Calculated properties

| Formula | Symmetry | expt. | Functional | Result |
|---|---|---|---|---|
| K₅Ni₂O₆ | Cm | - | r²SCAN | formation enthalpy -1.25 eV atom⁻¹ |
| β-AgBiSe₂ | - | AgBiSe2 (P-3m1): band gap = 0.6 eV (at an unstated temperature) | r²SCAN+D4 | calculated band gap 0.48 eV |
| ZnMnF₄ | I4₁md | - | r²SCAN+U | maximum local moment m_max 4.23 μB; Js 0.00 T; energy of the lowest non-ferromagnetic order relative to the ferromagnetic state -9 meV per magnetic atom |
| K3Cu3As2 | R-3m | - | GGA-PBE | mean atomic volume 25.4 Å³ per atom |
| K₂InH₂(BH₄) | P2₁/c | - | r²SCAN | density 2.07 g cm⁻³; energy relative to competing phases 29 meV/atom; crystal binding energy relative to isolated atoms 2.77 eV atom⁻¹ |
| NaLaO₂ | Pmmn | - | r²SCAN | mean atomic volume 16.1 Å³ per atom |
| Nb₄C₃ | Pm3̄m | - | r²SCAN | mean atomic volume 12.6 Å³ per atom |
| BaMo₂O₅(SeO₃)₂ | Cmc2₁ | - | r²SCAN | density 4.43 g cm⁻³; energy relative to competing phases -11 meV/atom; crystal binding energy relative to isolated atoms 4.94 eV atom⁻¹ |